Simulation summary

Formula & Symmetry & Case & measured & Functional & Result \\
\hline
BaZnOS & Cmcm & - & a = 3.962, b = 12.854, c = 6.117 Å (240 K, diffraction, on the paper's own axes) & DFT-PBEsol & a 3.922 angstrom; b lattice parameter 12.80 angstrom; lattice constant c 6.071 angstrom; ρ$_{calc}$ 5.464 g/cc; average nearest-neighbor distance 2.274 angstrom; shortest interatomic distance d$_{min}$ 1.978 angstrom \\
CdHfAs$_{2}$O$_{8}$ & I$\bar{4}$m2 & (100) surface plane, 10.3-Å-thick slab & - & DFT-PBEsol & average nearest-neighbor distance 1.792 angstrom; film thickness t from the outermost nuclear positions 9.494 angstrom; shortest interatomic distance d$_{min}$ 1.671 angstrom \\